DFT results

- AgCu3Ni2Sn2 (R-3m), (11-20) surface, 8.6 Å film: DFT-HSE06 calculated VBM–CBM gap 0.0 eV
- Zr2TiGeO8 (Imm2), neutral Zr vacancy (site 1 of 2), 36-atom cell: r²SCAN+rVV10 calculated largest gap near E$_{F}$ 1.645 eV, calculated occupied-unoccupied gap 0.231 eV
- baryte (barium sulphate), (001) slab, 10.7 Å film: DFT-HSE06 calculated VBM–CBM gap 6.8 eV
- WMo5Co7 (R3m): SOGGA11 density of states within about 0.4 eV of the Fermi energy 1.203 states/eV per atom, spin polarization P close to the Fermi level -3.58 %, max. atomic spin moment m$_{s}$ 0.710 μ_B
- monoclinic trihafnium tetranitride (Hf$_{3}$N$_{4}$) (C2/m, monoclinic), (001) slab, 10.8 Å film: r²SCAN+rVV10 calculated direct band gap 2.334 eV [lab value: bulk Hf3N4 (I-43d): band gap = 1.8 eV (at an unstated temperature, by x-ray absorption and emission)]
- cubic zirconium pyrovanadate (ZrV$_{2}$O$_{7}$) (Pa-3, cubic), W substituting for vanadium ($\mathrm{W_{V}}$), 1 in 8: DFT-HSE06 calculated largest gap near E$_{F}$ 3.142 eV, max. atomic spin moment m$_{s}$ 0.445 μ_B [lab value: undoped ZrV2O7 (Pa-3): optical gap = 2.05 eV (ceramic, 298 K, UV-vis absorption)]
- SnGe4SiN8 (F-43m), neutral N vacancy (next to 3 Ge and 1 Sn), 28-atom cell: DFT-r2SCAN mean radial shift ⟨Δr⟩ of the defect's first neighbours (negative if inward) -0.029 Å, greatest distance moved by any host atom 0.343 Å
- Zr2V3Al (R-3m): GAM density of states within about 0.4 eV of the Fermi energy 1.637 states/eV per atom
- EuZnSbF, (100)-oriented film, about 8 Å thick, with P for the outermost Sb: DFT-PBEsol max. atomic spin moment m$_{s}$ 6.704 μ_B
- orthorhombic ordered Sn$_{0.25}$Si$_{0.25}$Ge$_{0.5}$ (Pmm2, orthorhombic), Pb substituting for Sn ($\mathrm{Pb_{Sn}}$) (site 3 of 3), 12.5% Pb: HISS calculated largest gap near E$_{F}$ 0.599 eV, calculated occupied-unoccupied gap 0.599 eV
- orthorhombic CuFeCoGe$_{2}$ (Pmma, orthorhombic), Li substituting for Cu ($\mathrm{Li_{Cu}}$), 25% Li: r²SCAN+rVV10 density of states within about 0.4 eV of the Fermi energy 0.542 states/eV per atom
- rhombohedral InSbSnS (R3m, rhombohedral), Ga substituting for In ($\mathrm{Ga_{In}}$), 1 in 8: DFT-PBEsol substitution energy E$_{sub}$ 0.0 eV
- orthorhombic Ta$_{5}$Cr (Cmmm, orthorhombic), (010) slab, 13.6 Å film: DFT-HSE06 (remark: doubtful: it includes the strain energy of another functional's geometry) surface formation energy 2.6 J m-2
- ZrPd$_{2}$In, (110)-oriented film, about 7 Å thick, with Pb for the outermost In: DFT (LDA) E$_{vac}$ − E$_{F}$ 4.1 eV
- cubic GdCu$_{4}$In (F-43m, cubic): HSE12s calculated occupied-unoccupied gap 0.000 eV
- orthorhombic V$_{3}$W$_{3}$Cr$_{2}$ (Immm, orthorhombic), (010) slab, 10.7 Å film: DFT-PBEsol surface formation energy 3.3 J m-2
- TiPdIn (P-62m): DFT-PBEsol lowest zone-center optical phonon frequency (negative if imaginary) 69.61 1/cm
- RbSnCl2I (P-1), (110) surface, 9.2 Å film: DFT-r2SCAN avg. NN distance r$_{NN}$ 2.744 Å, film thickness (nucleus to nucleus) 8.108 Å, shortest interatomic distance 2.472 Å
- Sc4PdNi2Zn (R-3m), Ti substituting for Sc (next to 4 Ni, 1 Pd and 3 Zn), 1 in 16: r²SCAN+rVV10 density of states within about 0.4 eV of the Fermi energy 0.699 states/eV per atom
- cubic MgCe (Pm-3m, cubic): PBEsol+SOC density of states within about 0.2 eV of the Fermi energy 5.115 states/eV per atom, maximum magnitude of the site-projected orbital moment 0.538 μ_B
- rhombohedral CaHfN$_{2}$ (R-3m, rhombohedral), Mg substituting for Ca ($\mathrm{Mg_{Ca}}$), 1 in 16: DFT-PBEsol substitution energy E$_{sub}$ 1.0 eV
- monoclinic ordered Hf$_{0.75}$Ti$_{0.25}$Se$_{2}$ (P2/m, monoclinic), As substituting for Se ($\mathrm{As_{Se}}$) (site 3 of 4), 6.25% As: rVV10 density of states within about 0.4 eV of the Fermi energy 0.245 states/eV per atom
- hexagonal LaB$_{4}$C$_{4}$ (P-6m2, hexagonal): DFT-HSE06 (remark: doubtful: the cell and its end members may not have kept one structure) mixing energy relative to LaC$_{8}$ and LaB$_{8}$ in the P6/mmm structure -390.3 meV per atom
- KInIBr2 (P1): HISS+SOC mean atomic volume 39 Å3/atom
- orthorhombic Ti$_{2}$Pd$_{3}$ (Cmcm, orthorhombic), (100) slab, 21.1 Å film: PET-MAD-S 1.6 (machine-learned potential) surface formation energy 1.8 J m-2
- tetragonal CrAg$_{8}$ (I4/mmm, tetragonal), (001) slab, 8.1 Å film: DFT-PBEsol net magnetic moment μ 0.5 μ_B/atom
- hexagonal Mg$_{4}$IrPtSn$_{2}$ (P-6m2, hexagonal), Ni substituting for Ir ($\mathrm{Ni_{Ir}}$), 1 in 4: DFT-HSE06 density of states within about 0.4 eV of the Fermi energy 0.185 states/eV per atom
- chalcopyrite CuBS$_{2}$, Pd substituting for Cu ($\mathrm{Pd_{Cu}}$), 1 in 8: DFT-r2SCAN calculated largest gap near E$_{F}$ 1.276 eV, calculated occupied-unoccupied gap 0.280 eV [lab value: undoped CuBS2 (I-42d): band gap = 3.61 eV (powder, UV-Vis diffuse reflectance)]
- RbNaPb2As2 (Cm): DFT-HSE06 calculated VBM–CBM gap 0.5 eV
- Cs2RbFeF6 (Fm-3m), Mn substituting for Fe, 1 in 4: HISS (remark: doubtful) calculated largest gap near E$_{F}$ 4.692 eV, calculated occupied-unoccupied gap 4.692 eV
- wolframite indium orthotantalate (P2/c, monoclinic): MS-B86bl calculated largest gap near E$_{F}$ 3.956 eV, calculated occupied-unoccupied gap 3.956 eV
- monoclinic K$_{3}$Ba$_{6}$Bi$_{2}$SbO$_{3}$ (C2/m, monoclinic): DFT-r2SCAN calculated VBM–CBM gap 0.6 eV